Calculated properties

Cs3RbCu2As2 [Pm], Ba substituting for Rb, 1 in 4 / mTASK / largest local spin magnetic moment μ_spin: 0.063 μB
orthorhombic Hf3Ti2C2N3 [Imm2] / r2SCAN / N(E) within ~0.2 eV of EF: 0.296 states/eV per atom
monoclinic Y5Ru2O12 [C2/m], rhodium substitutional on ruthenium, 1 in every 4 substituted / mBEEF (remark: doubtful: it includes the strain energy of another functional's geometry) / substitution energy: 1.01 eV
1T-VSe2, bromine substitutional on selenium, 1 in every 18 substituted / r2SCAN+D3(BJ) (remark: doubtful: it includes the strain energy of another functional's geometry) / substitution energy: -0.66 eV
chalcopyrite BeGeN2 / LDA / hole effective mass (harmonic mean over directions): 0.531 m0
BaMgF4 [Cmc21] / AK13 / calculated largest Eg near the Fermi energy: 9.856 eV / calculated ε(lowest unoccupied) − ε(highest occupied): 9.856 eV; vs expt.: optical gap = 9.5 eV (absorption onset from transmission and excitation spectra)
MgAgPdAl2 [P-1] / r2SCAN / calculated bandgap energy: 0.00 eV
cubic Ba2AlTaO6 [Fm-3m], tungsten substitutional on tantalum, 1 in every 4 substituted / optB88-vdW / calculated largest Eg near the Fermi energy: 2.827 eV / calculated ε(lowest unoccupied) − ε(highest occupied): 0.000 eV
trigonal BaSrCu2Si2 [P-3m1] / PET-OMAD-S (machine-learned potential) (remark: without LO-TO splitting) / ω_max(Γ): 294 cm-1
tetragonal NiCu2Si [I-4m2], neutral copper-site vacancy (site 2 of 2), 32 atoms per supercell, pure elements as reference / HSE06 (remark: doubtful: it includes the strain energy of another functional's geometry) / E_form: 0.60 eV
La4Zn2In [R-3m] / BEEF-vdW / N(E) within ~0.2 eV of EF: 1.148 states/eV per atom
Ti6InGaSe [F-43m] / HSE06 / crystallographic density Dx: 5.599 g/cm3 / ⟨dNN⟩: 2.572 Å / cell length a: 8.677 Å / average nearest-neighbor distance around Ga (CN = 12): 3.079 Å / average nearest-neighbor distance around In (CN = 12): 3.079 Å
rock salt ScS [Fm-3m] / r2SCAN / cell length a: 5.218 Å / crystallographic density Dx: 3.601 g/cm3 / ⟨dNN⟩: 2.609 Å / average nearest-neighbor distance around Sc (CN = 6): 2.609 Å; vs expt.: a = 5.172 Å (300 K, powder X-ray diffraction), density = 3.66 g/cm³ (NaCl type, 298 K)
tetragonal Y2RhPd [P4/mmm], neutral palladium-site vacancy, supercell size: 32 atoms / PBEsol / N(E) within ~0.4 eV of EF: 0.587 states/eV per atom
orthorhombic CuAsTe3 (100) [Cmc21], 8.5-Å-thick slab / LDA (remark: doubtful: it includes the strain energy of another functional's geometry) / surface energy γ: 0.31 J m-2
rhombohedral Ga3AlN4 (11-20) [R3m], 4.7-Å-thick slab / optB88-vdW / IP: 5.54 eV
monoclinic AgAs2 (001) [P21/c], 15.4-Å-thick slab / PET-OMat-S (machine-learned potential) / surface energy γ: 0.61 J m-2
RuRhCoAl [P3m1], (11-20) surface, 6.8 Å film / HISS / calculated bandgap energy: 0.00 eV
tetragonal YAlGe [I4/mmm], neutral germanium-on-aluminum antisite defect, supercell size: 30 atoms / PBEsol / N(E) within ~0.4 eV of EF: 0.419 states/eV per atom
HfTaS2Se2, antimony substitutional on hafnium in a sheet, 1 in every 6 substituted / r2SCAN (remark: doubtful) / work function Φ: 4.94 eV
Zn4S2SeTe [P3m1], neutral S vacancy (site 1 of 2), 32-atom cell / M06-2X (remark: doubtful) / calculated largest Eg near the Fermi energy: 3.042 eV
FeSi2 [P4/mmm], (001) surface, 5.1 Å film / HSE06 / N(E) within ~0.2 eV of EF: 0.366 states/eV per atom
CsThS2F [P21/m], (010) surface, 4.2 Å film / HSE12 / EA: 1.72 eV
tetragonal Y4RuPt3 (110) [P4/mmm], 9.7-Å-thick slab / PBEsol (remark: doubtful) / N(E) within ~0.2 eV of EF: 0.575 states/eV per atom